crystal, symmetry, system, experiment, theory, remark, result
rhombohedral ScInSe2, "R-3m, No. 166", -, -, r²SCAN, -, bulk modulus 45 GPa
hexagonal Rb3Mo2Br9, "P63/mmc, No. 194", -, volume = 31.38 Å³/atom (diffraction), r²SCAN+U+rVV10, -, volume 31.9 Å³/atom
monoclinic Hf6N5, "C2/m, No. 12", -, -, r²SCAN, -, formation energy -1.77 eV/atom
S, R-3, -, -, DD-RSH-CAM, -, calculated excess of the least direct gap over the band gap by DD-RSH-CAM 0.13 eV
ScNi2Si3, I4/mmm, -, -, GGA-PBEsol, -, resistivity at 300 K 24.8 μΩ cm
trigonal ScHfN, "P3m1, No. 156", -, -, GGA-PBEsol, -, calculated band gap 0.00 eV
wolframite-type scandium niobate, -, -, "band gap = 4.8 eV (monoclinic wolframite-type, powder, UV-vis diffuse reflectance)", HSE, -, calculated band gap 5.20 eV
triclinic Fe9Ti7O24, "P1, No. 1", -, -, derived from displacements and Berry phases for the dielectric response (r²SCAN+U), -, mean frequency of the polar vibrations 278 cm⁻¹
HoPdGa, Pnma, -, -, GGA-PBEsol, -, "lowest plasma frequency of any direction 3.11 eV; highest plasma frequency of any direction 4.43 eV; root-mean-square Fermi velocity 4.65 10⁵ m/s; resistivity times mean free path 15.2 10⁻¹⁶ Ω m²; resistivity times mean free path, along the best axis 12.7 10⁻¹⁶ Ω m²; resistivity times mean free path, along the worst axis 23.8 10⁻¹⁶ Ω m²"
tetragonal Ba5AlI4, "I4/m, No. 87", (001) surface plane, -, r²SCAN, -, surface energy 0.26 J/m2
ZnInAlSe4, I-4, -, -, HSE, -, calculated band gap 2.47 eV
tetragonal ZrNbN, "P4/nmm, No. 129", -, -, GGA-PBEsol, -, bulk modulus 215 GPa
tetragonal NiSb2O4, "P42/mbc, No. 135", (100) surface plane, -, r²SCAN, -, surface energy 0.49 J/m2
tetragonal La4Nb3VO16, "P-4, No. 81", -, -, r²SCAN+rVV10, -, shear modulus 27 GPa; Young's modulus 77 GPa
orthorhombic Y3GaO6, "Cmc21, No. 36", -, -, HSE, without LO-TO splitting, highest zone-center phonon 684 cm-1
triclinic BiAs2S4, "P1, No. 1", -, -, r²SCAN+rVV10, -, lattice thermal conductivity in its best direction at 300 K by the Boltzmann equation in r2SCAN 0.86 W/(m K)
TmCrO4, I41/amd, element: Cr, -, PBEsol+U+V, -, mean U by linear response 6.99 eV; mean V to the ligands by linear response 1.40 eV; d share of the valence-band top by PBEsol+U+V 28 %
LaV3O9, P21/m, -, -, "r²SCAN+rVV10, harmonic", -, "lowest optical phonon at Γ (negative if imaginary) by r2SCAN 68 cm⁻¹; highest phonon at Γ without the LO shift by r2SCAN 995 cm⁻¹; lowest phonon among the waves that double the cell (negative if imaginary) by r2SCAN 22 cm⁻¹; most imaginary phonon (negative, or 0 if there is none) by r2SCAN 0 cm⁻¹; top of the phonon spectrum by r2SCAN 1033 cm⁻¹; mean phonon frequency by r2SCAN 404 cm⁻¹"
monoclinic Ca4Cu2O7, "P21/c, No. 14", -, -, "AMSET without the carriers' screening of phonons (r²SCAN's bands fitted to HSE06's, with spin-orbit coupling)", -, share of polar phonons in the pure crystal's scattering of holes at 600 K 99 %; ratio of the best axis's peak power factor with holes at 600 K by AMSET to the worst axis's at that doping 1.9; peak power factor with holes at 600 K by AMSET along the best axis 2.2 μW/(cm K²); conductivity with 10¹⁹ holes per cm³ at 600 K by AMSET 3 S/cm; mobility with 10¹⁹ holes per cm³ at 600 K by AMSET 2 cm²/(V s)
KAuSn, I4/mmm, -, -, r²SCAN, -, volume 30.2 Å³/atom
monoclinic Sr3Zn2As4, "C2/m, No. 12", -, -, r²SCAN, -, formation energy -1.03 eV/atom
Pd8InGe2, Immm, -, -, r²SCAN, -, formation energy -0.46 eV/atom
orthorhombic Ca2Ga4Si5O18, "Cccm, No. 66", -, -, r²SCAN, -, Debye mean of the sound speeds 4.21 km/s; highest sound speed in any direction 8.36 km/s; lowest sound speed in any direction 3.33 km/s; acoustic impedance of a polycrystal 22.9 MRayl; least lattice thermal conductivity at 300 K by Cahill's model 1.12 W/(m K)
orthorhombic TaNbW, "Fmm2, No. 42", -, -, r²SCAN+rVV10, -, formation energy -0.03 eV/atom